Simulation summary

orthorhombic zirconium platinum germanide (ZrPtGe) [No. 62] by r2SCAN → atomic volume 17.1 Å³/atom [experiment: volume 16.91 Å³/atom (295 K, diffraction)]